DFT results

HSE06 gives trigonal Al₃In₃NP₅ [P3m1] (P = 3 GPa) a volume of 21 Å3/atom.
MGGAC gives CsRbS2 [Pmc21] a directionally averaged hole effective mass (harmonic mean) of 1.167 mₑ.
mBEEF gives Ti4V2C3 [P31m] a formation energy of -0.6 eV per atom.
revPBE0 gives rhombohedral Au₃Na₂KSbP [R3m] an enthalpy of mixing ΔH_mix from the R3̄m end members KNa₂Au₃P₂ and KNa₂Au₃Sb₂ of 8.259 meV atom⁻¹.
HSE06 predicts that tetragonal BaKSb [P4/nmm] has a formation energy of -0.8 eV per atom.
LDA predicts that GaPOS3 [P1] (remark: doubtful) has a directionally averaged hole effective mass (harmonic mean) of 1.014 mₑ.
HSE06 gives orthorhombic AlGaYAs₃ [C222₁] a calculated min. direct gap of 1.935 eV and a directionally averaged hole effective mass (harmonic mean) of 1.169 mₑ.
PET-OMAD-S (machine-learned potential) gives rhombohedral Sn₅C₃ [R3m] a single-crystal elastic constant C11 of 138.8 GPa, a single-crystal elastic constant C12 of 67.06 GPa, a single-crystal elastic constant C13 of 21.02 GPa, a single-crystal elastic constant C33 of 105.8 GPa and a single-crystal elastic constant C44 of -8.65 GPa.
PBEsol predicts that orthorhombic In₆PSb₅ [C222] (P = 1.5 GPa) has a wavenumber of the lowest-lying optical phonon at the Brillouin zone centre (negative if imaginary) of 33.32 cm^-1.
LDA+SOC predicts that tetragonal La₂AsSe [P4/mmm] has a formation energy of -1.8 eV per atom.
LDA gives AlBNP [P3m1] a calculated VBM–CBM gap of 1.2 eV.
As measured, GaP0.5As0.5 (alloy, F-43m) has a band gap of 2.05 eV. GAM gives Ga2PAs [P21/m] a calculated VBM–CBM gap of 0.7 eV.
r²SCAN predicts that monoclinic ScLu₂S₄ [Cm] has a formation energy of -2.3 eV per atom.
HSE06 gives BaNiZnAs2 [I-4m2] (remark: doubtful: it includes the strain energy of another functional's geometry) a formation energy of -0.6 eV per atom.
Experimentally, Hg2GeTe4 (I-4) has a band gap of 0.4 eV (polycrystal, Goldsmid-Sharp estimate from the measured Seebeck maximum). HSEsol gives Hg2GeTe4 [I-4] a calculated min. direct gap of 0.794 eV.
r²SCAN+D3(BJ) predicts that monoclinic ZrHf₂S₅Se [Cm] has a calculated VBM–CBM gap of 1.2 eV.